Calculated properties

| Crystal | Space group | Case | Theory | Remark | Result | observed |
|---|---|---|---|---|---|---|
| InGaPAs | Cm | - | GGA-PBE | doubtful: the gap is so narrow that the bands may be crossed or inverted | calculated E_gap 0.11 eV | - |
| Hf2S3O | P21 | - | CHGNet 0.3.0 (machine-learned potential) | - | V/N 19.1 Å3/atom | - |
| In2SbBi | P4mm | 2D slab, 1 layer thick | vdW-DF-cx | - | density of electronic states g(E) within roughly 0.2 eV on either side of the Fermi level 0.239 states/eV per atom | - |
| ZrTa2C3 | P-3m1 | substitutional B impurity at the C site (B_C) (next to 6 Ta), doped with 16.7% boron | SCAN | - | density of electronic states g(E) within roughly 0.4 eV on either side of the Fermi level 0.253 states/eV per atom | - |
| LaY | P63/mmc | - | PET-OMAD-S (machine-learned potential) | - | formation enthalpy 0.09 eV per atom | - |
| Y4Sb2S3 | P-6m2 | substitutional Ge impurity at the Sb site (Ge_Sb) (site 1 of 2), doped with 25% germanium | HSEsol | doubtful: the step to a band edge, which was taken from another method's bands, may not hold here | calculated E_LUMO − E_HOMO 0.000 eV | - |
| Ga4Al2N3P3 | P3m1 | substitutional S impurity at the P site (S_P) (site 1 of 3), 1 of 9 replaced | r²SCAN | doubtful | total spin magnetic moment of the cell 0.001 μB; largest atomic spin magnetic moment 0.000 μB | - |
| LaO | Fm-3m | - | GGA-PBEsol | - | density of electronic states g(E) within roughly 0.2 eV on either side of the Fermi level 0.484 states/eV per atom; average Fermi velocity 7.244 10⁵ m/s | - |
| purple plague (Al2Au) | - | (111) surface plane, 17.3 Å thick film | GGA-PBEsol | - | work function Φ 4.44 eV | - |
| CsLaS2 | R-3m | - | GGA-PBEsol | - | a 4.285 angstrom; unit-cell parameter c 23.78 angstrom; density 4.426 g/cc; mean nearest-neighbor separation 3.041 angstrom; average distance d_avg from La to the 6 nearest atoms 2.890 angstrom | a = 4.306, c = 24.08 Å (α-NaFeO2 type, X-ray diffraction) |
| AlGaP2 | P-4m2 | - | LDA (VWN) | doubtful: it includes the strain energy of another functional's geometry | mixing enthalpy with respect to F-43m GaP and F-43m AlP 4.368 meV per atom | - |
| MoSeS (molybdenum sulfide selenide) | C2/m | - | HSE06@PBE | - | calculated E_gap 1.35 eV | MoSeS (Janus 1H monolayer, P3m1): optical gap 1.75 eV (monolayer, 77 K, photoluminescence) |
| As2Se3 (arsenic triselenide) | R-3m | 2D slab, layer count 2 | PBE+D3(BJ) | - | E_vac − E_CBM 4.63 eV | - |
| clinopyroxene magnesium metagermanate | - | (001) surface plane, 5.1 Å thick film | HSE06@PBE | - | E_vac − E_CBM 3.15 eV | - |
| InAlS3 | R-3 | - | HSE06@PBE | - | calculated largest Eg near the Fermi energy 2.208 eV; calculated E_LUMO − E_HOMO 2.208 eV | - |
| ZrTiSi2 | Pmn21 | (100) surface plane, 9.3 Å thick film | DFT-LDA | - | work function Φ 3.67 eV | - |
| K2AlInTe4 | I-42m | - | PET-OMat-S+D3(BJ) (machine-learned potential) | - | transverse elastic wave velocity in the polycrystal 1.630 km/s; Debye temperature (elastic) 169.3 K | - |
| TiW | Cmmm | (010) surface plane, 9.1 Å thick film | PBE+rVV10L | doubtful: it includes the strain energy of another functional's geometry | surface energy per unit area 2.74 J/m² | - |
| zincblende gallium antimonide | - | (110) surface plane, 13.0 Å thick film | DFT-LDA | - | IP 4.70 eV | ionisation energy 4.91 eV ((110) face) |
| LuOF (lutetium oxyfluoride) | R-3m | (0001) surface plane, 6.2 Å thick film | DFT-LDA | - | calculated E_gap 4.48 eV | - |
| AlN (aluminum nitride) | Fm-3m | - | r²SCAN | - | longitudinal wave velocity of the polycrystalline aggregate 12.06 km/s; transverse elastic wave velocity in the polycrystal 7.664 km/s; Debye temperature (elastic) 1244 K | AlN (P63mc): longitudinal speed of sound 10.4 km/s, transverse speed of sound 6.27 km/s (typical polycrystalline ceramic, density 3.23 g/cm3); AlN (wurtzite, P63mc): Debye temperature 1150 K |
| Hf | P6/mmm | (0001) surface, 13.1 Å film | revPBE | doubtful: it includes the strain energy of another functional's geometry | surface energy per unit area 1.55 J/m² | - |
| FeAlF5 | Immm | (100) surface, 3.6 Å film | PET-OMat-S (machine-learned potential) | - | surface energy per unit area 0.46 J/m² | - |
| C (carbon) | R-3m | - | rev-vdW-DF2 | - | a 2.466 angstrom; unit-cell parameter c 20.35 angstrom; density 2.234 g/cc; mean nearest-neighbor separation 1.423 angstrom; mean interlayer spacing ⟨d⟩ 3.391 angstrom | C (phase not stated): density 2.25 g/cm³ (black form) |
| YF3 | Pnma | (010) surface, 3.5 Å film | GGA-PBE | - | E_vac − E_CBM 2.32 eV | - |
| Ti4Si3Ge | P2/m | at a (001) biaxial strain of -1%, indices referred to the ordered structure's axes | RPBE | - | density of electronic states g(E) within roughly 0.4 eV on either side of the Fermi level 0.592 states/eV per atom | - |
| fluorite-type CoSi2 | Fm-3m | neutral Si-on-Co antisite, 24-atom cell, Co-rich | GGA-PBEsol | - | energy of formation 3.26 eV | - |
| Sn3GeTe4 | R3m | - | PET-OMAD-S (machine-learned potential) | - | formation enthalpy -0.23 eV per atom | - |
| Ge3Si3N8 | Pm | Ga substituting for Ge (site 3 of 3), 1 in 6 | PBE+D3 | - | calculated largest Eg near the Fermi energy 3.287 eV; calculated E_LUMO − E_HOMO 0.000 eV | - |
| Ni2GeSi | Pmn21 | - | GGA-PBEsol | - | bulk modulus B 168 GPa | - |
| θ-alumina | C2/m | (100) surface plane, 11.5 Å thick film | GGA-PBEsol | - | calculated min. direct gap 4.496 eV | bulk Al2O3 (α, R-3c): band gap 8.8 eV (300 K) |
| AlB2P2As | P3m1 | (11-20) surface plane, 5.0 Å thick film | r²SCAN | - | density of electronic states g(E) within roughly 0.2 eV on either side of the Fermi level 0.309 states/eV per atom | - |